First-principles data

tetragonal Mg5SeTe4 (I-4) by PBEsol+D3 => calculated smallest valence-to-conduction band gap at the same k-point 2.507 eV
monoclinic Ba2BiTaO6, uniaxial strain ε = +1% along [100] by rev-vdW-DF2 => calculated smallest valence-to-conduction band gap at the same k-point 2.687 eV [experiment: Ba2BiTaO6 (R-3): band gap 3.2 eV (film, 40 nm, optical absorption)]
tetragonal K3AsS4 (I-42m) by LAK => calculated smallest valence-to-conduction band gap at the same k-point 2.766 eV
orthorhombic In5AlP4Sb2 (Pmm2) by MVS => calculated smallest valence-to-conduction band gap at the same k-point 1.126 eV